PET-OMat-S (machine-learned potential) gives Sn2PbSeTe2 (P3m1) an elastic stiffness coefficient c44 of 17.07 GPa, a Hill-averaged Poisson ratio of 0.299, a polycrystalline longitudinal sound velocity of 2.661 km/s, a transverse elastic wave velocity in the polycrystal of 1.424 km/s and an elastic-constant Debye temperature TD of 148.9 K.
MACE-MPA-0 (machine-learned potential) gives BaAl₂TiO₆ (P4/mmm) an elastic stiffness coefficient c44 of 64.66 GPa, a Hill-averaged Poisson ratio of 0.295, a polycrystalline longitudinal sound velocity of 7.312 km/s, a transverse elastic wave velocity in the polycrystal of 3.940 km/s and an elastic-constant Debye temperature TD of 595.1 K.
PET-MAD-S 1.6 (machine-learned potential) predicts that HfNbCSi (R3m) has an elastic stiffness coefficient c44 of 91.78 GPa, a Hill-averaged Poisson ratio of 0.290, a polycrystalline longitudinal sound velocity of 5.592 km/s, a transverse elastic wave velocity in the polycrystal of 3.040 km/s and an elastic-constant Debye temperature TD of 412.3 K.
MACE-MPA-0 (machine-learned potential) gives Sc2PCl3 (P4/mmm) (on the lattice of Sc2PBr3) an elastic stiffness coefficient c44 of 20.87 GPa, a Hill-averaged Poisson ratio of 0.202, a polycrystalline longitudinal sound velocity of 5.720 km/s, a transverse elastic wave velocity in the polycrystal of 3.497 km/s and an elastic-constant Debye temperature TD of 390.1 K.
PET-MAD-S 1.6 (machine-learned potential) predicts that Cd₃Hg₅S₈ (P3m1) has an elastic stiffness coefficient c44 of 10.62 GPa.
PET-OMat-S (machine-learned potential) predicts that CuNiSn (I4/mmm) has an elastic stiffness coefficient c44 of 62.91 GPa, a Hill-averaged Poisson ratio of 0.323, a polycrystalline longitudinal sound velocity of 4.546 km/s, a transverse elastic wave velocity in the polycrystal of 2.327 km/s and an elastic-constant Debye temperature TD of 314.4 K.
MACE-MPA-0+D3(BJ) (machine-learned potential) predicts that SrTi₂B₂O₇ (R32) has an elastic stiffness coefficient c44 of 8.41 GPa, a Hill-averaged Poisson ratio of 0.418, a polycrystalline longitudinal sound velocity of 5.772 km/s, a transverse elastic wave velocity in the polycrystal of 2.170 km/s and an elastic-constant Debye temperature TD of 292.1 K.
PET-OMat-S (machine-learned potential) predicts that HfMoTiN3 (P3m1) has an elastic stiffness coefficient c44 of 166.4 GPa, a Hill-averaged Poisson ratio of 0.347, a polycrystalline longitudinal sound velocity of 6.165 km/s, a transverse elastic wave velocity in the polycrystal of 2.984 km/s and an elastic-constant Debye temperature TD of 455.5 K.
AM05 predicts that InGaAlSb₃ (P3m1) (remark: doubtful) has an elastic stiffness coefficient c44 of 23.66 GPa, a Hill-averaged Poisson ratio of 0.271, a HV (empirical estimate) of 3.828 GPa, a polycrystalline longitudinal sound velocity of 3.977 km/s, a transverse elastic wave velocity in the polycrystal of 2.228 km/s and an elastic-constant Debye temperature TD of 234.4 K.
PET-OMAD-S (machine-learned potential) gives Mg₂PtLi (P6₃/mmc) an elastic stiffness coefficient c44 of 23.59 GPa.
DFT (PBE) predicts that Cu has an elastic stiffness coefficient c44 of 77.16 GPa, a Hill-averaged Poisson ratio of 0.340, a polycrystalline longitudinal sound velocity of 4.842 km/s, a transverse elastic wave velocity in the polycrystal of 2.382 km/s and an elastic-constant Debye temperature TD of 347.3 K. In experiments on it, the C44 is 75.4 GPa (at room temperature, by averaging published measurements, on single crystals), the Poisson's ratio is 0.35 (298 K), the longitudinal speed of sound is 4700 m/s, or 4.7 km/s (mean value), the transverse speed of sound is 2.33 km/s (annealed) and the Debye temperature is 315 K (fcc, mean value).
SevenNet-0 (machine-learned potential) gives VTiCN (P4/mmm) an elastic stiffness coefficient c44 of 86.60 GPa, a Hill-averaged Poisson ratio of 0.339, a polycrystalline longitudinal sound velocity of 8.611 km/s, a transverse elastic wave velocity in the polycrystal of 4.250 km/s and an elastic-constant Debye temperature TD of 669.3 K.
PET-MAD-S 1.6 (machine-learned potential) predicts that AlVGe₂ (R3m) has an elastic stiffness coefficient c44 of 13.02 GPa, a Hill-averaged Poisson ratio of 0.423, a polycrystalline longitudinal sound velocity of 4.011 km/s, a transverse elastic wave velocity in the polycrystal of 1.461 km/s and an elastic-constant Debye temperature TD of 185.9 K.
MACE-MPA-0+D3(BJ) (machine-learned potential) gives In4TeSe2S (P3m1) an elastic stiffness coefficient c44 of 7.37 GPa and a Hill-averaged Poisson ratio of 0.292.
CHGNet 0.3.0 (machine-learned potential) gives CoF₂ (P4₂/mnm) an elastic stiffness coefficient c44 of 21.26 GPa and a Hill-averaged Poisson ratio of 0.368. Experiment gives CoF2 (P42/mnm) a Poisson's ratio of 0.347 (rutile, 298 K, Hill average from single-crystal elastic constants, ultrasonic pulse).
DFT (PBEsol) predicts that Ge3C5 (P-43m) has an elastic stiffness coefficient c44 of 220.9 GPa.